Simulation summary

At the PBEsol level, Co2 Ga1 Ge1 in Fm-3m, no. 225 shows an a-axis length of 5.734 Å, a mass density of 9.168 g/cm^3, a mean nearest-neighbor separation of 2.483 Å and an average bond length from Co to its 8 closest atoms of 2.483 Å. At the r²SCAN level, Mg1 Pd3 in Pmmn, no. 59 shows an a-axis length of 4.541 Å, a unit-cell edge length b of 5.638 Å, a lattice constant c of 4.779 Å, a mass density of 9.325 g/cm^3, a mean nearest-neighbor separation of 2.760 Å and an average bond length from Pd to its 12 closest atoms of 2.786 Å. At the r2SCAN+rVV10 level, alpha-tin monosulfide in Pnma, no. 62 shows an a-axis length of 11.19 Å, a unit-cell edge length b of 3.958 Å, a lattice constant c of 4.439 Å, a mass density of 5.095 g/cm^3, a mean nearest-neighbor separation of 2.637 Å and an average bond length from Sn to its 3 closest atoms of 2.643 Å. In experiments on it, a = 11.19, b = 3.98, c = 4.33 Å (295 K, synchrotron powder XRD, on the paper's own axes) and the density is 5.08 g/cm³ (orthorhombic). At the r²SCAN level, Sn1 Ti3 in Pm-3n, no. 223 shows an a-axis length of 5.227 Å, a mass density of 6.099 g/cm^3, a mean nearest-neighbor separation of 2.691 Å and an average bond length from Sn to its 12 closest atoms of 2.922 Å. Experimentally, Sn1 Ti3 (P63/mmc) has a density of 6 g/cm³.